Q: What does HSE06 give for the copper scandium telluride CuScTe₂ in No. 156?
A: The calculated minimum vertical gap between the valence and conduction bands is 1.49 eV.

Task: estimate the PBE result for the rubidium titanium telluride Rb₂TiTe₃ in No. 63.
Answer: calculated minimum vertical gap between the valence and conduction bands 0.38 eV

Task: estimate the r²SCAN+rVV10 result for the potassium thallium chloride KTl₃Cl₄ in No. 229.
Answer: calculated minimum vertical gap between the valence and conduction bands 2.48 eV

Task: estimate the HSE06 result for the beryllium indium aluminum telluride BeInAlTe₄ in No. 82.
Answer: calculated minimum vertical gap between the valence and conduction bands 2.25 eV, density 5.14 g/cm3 and formation energy ΔEcp relative to the most competing phases 7 meV atom⁻¹

Q: What does HSE06 give for TlAuF4 in I4/mcm?
A: The calculated minimum vertical gap between the valence and conduction bands is 2.94 eV.

Task: estimate the HSE06 result for SBr₄ in No. 217.
Answer: calculated minimum vertical gap between the valence and conduction bands 2.55 eV

Q: What does HSE06 give for MgBeF4 in I-4?
A: The calculated minimum vertical gap between the valence and conduction bands is 9.26 eV.

Q: What does HSE06 give for the sodium samarium niobium oxide Na₉Sm₆NbO₁₆ in No. 3 (remark: 4f levels left out)?
A: The calculated minimum vertical gap between the valence and conduction bands is 4.59 eV.

Q: What does HSEsol give for the cesium beryllium sulfide Cs₂BeS₂ in No. 72?
A: The calculated minimum vertical gap between the valence and conduction bands is 3.88 eV, the density is 3.95 g/cm3 and the formation energy ΔEcp relative to the most competing phases is 19 meV atom⁻¹.

Task: estimate the HSE06 result for O3-TiNaO₂.
Answer: calculated minimum vertical gap between the valence and conduction bands 2.13 eV and density 3.90 g/cm3

Task: estimate the r²SCAN+rVV10 result for the thallium gold sulfide TlAuS₂ in No. 14.
Answer: calculated minimum vertical gap between the valence and conduction bands 0.52 eV

Task: estimate the r²SCAN+rVV10 result for MnPTe₃ in No. 148.
Answer: calculated minimum vertical gap between the valence and conduction bands 0.94 eV

Q: What does HSE06 give for zincblende BP in No. 216?
A: The calculated minimum vertical gap between the valence and conduction bands is 4.35 eV, the density is 3.00 g/cm3 and the formation energy ΔEcp relative to the most competing phases is -303 meV atom⁻¹.
Experiment gives it a density of 2.9 g/cm³ (sphalerite, low-temperature form). Experiment gives BP (F-43m) a smallest direct gap of 4.25 eV (film, photo- and electroreflectance).

Q: What does HSE06 give for pyrochlore TaKO₃?
A: The calculated minimum vertical gap between the valence and conduction bands is 5.10 eV, the bandgap calculated with spin–orbit coupling (SOC) is 4.81 eV, the density is 6.03 g/cm3 and the formation energy ΔEcp relative to the most competing phases is 21 meV atom⁻¹.
Experimentally, it has a band gap of 4.6 eV (powder). Experimentally, TaKO3 (Pm-3m) has a smallest direct gap of 4.15 eV (295 K, spectroscopic ellipsometry). Experimentally, TaKO3 (perovskite, Pm-3m) has a density of 6.97 g/cm³.

Task: estimate the r²SCAN+rVV10 result for CdMgSiS₄ in No. 82.
Answer: calculated minimum vertical gap between the valence and conduction bands 3.28 eV

Task: estimate the r²SCAN+rVV10 result for Na₂KPS₄ in No. 121.
Answer: calculated minimum vertical gap between the valence and conduction bands 2.91 eV

Task: estimate the HSE06 result for BaSiP₂O₈ in No. 12.
Answer: calculated minimum vertical gap between the valence and conduction bands 7.45 eV, density 3.90 g/cm3 and formation energy ΔEcp relative to the most competing phases -9 meV atom⁻¹

Task: estimate the HSE06 result for tetrarooseveltite (BiAsO₄).
Answer: calculated minimum vertical gap between the valence and conduction bands 4.55 eV

Q: What does HSE06 give for the radium bismuth protactinium oxide Ra₂BiPaO₆ in No. 12?
A: The calculated minimum vertical gap between the valence and conduction bands is 4.02 eV.

Task: estimate the HSE06 result for BiB₂O₃F₃ in No. 8.
Answer: calculated minimum vertical gap between the valence and conduction bands 5.99 eV, density 5.70 g/cm3 and formation energy ΔEcp relative to the most competing phases 45 meV atom⁻¹

Q: What does HSE06 give for anorpiment (As2S3) in P-1?
A: The calculated minimum vertical gap between the valence and conduction bands is 2.94 eV.
In the lab, As2S3 (phase not stated) shows a smallest direct gap of 2.9 eV (single crystal, 10 K, strong direct-transition edge, optical absorption).

Q: What does PBEsol give for the lanthanum actinium fluoride LaAcF₆ in No. 11?
A: The calculated minimum vertical gap between the valence and conduction bands is 6.40 eV.

Task: estimate the HSE06 result for the lanthanum tin telluride La₂SnTe₄ in No. 122.
Answer: calculated minimum vertical gap between the valence and conduction bands 1.69 eV

Q: What does r²SCAN+rVV10 give for the manganese tungsten oxide Mn₂WO₆ in No. 182?
A: The calculated minimum vertical gap between the valence and conduction bands is 1.27 eV.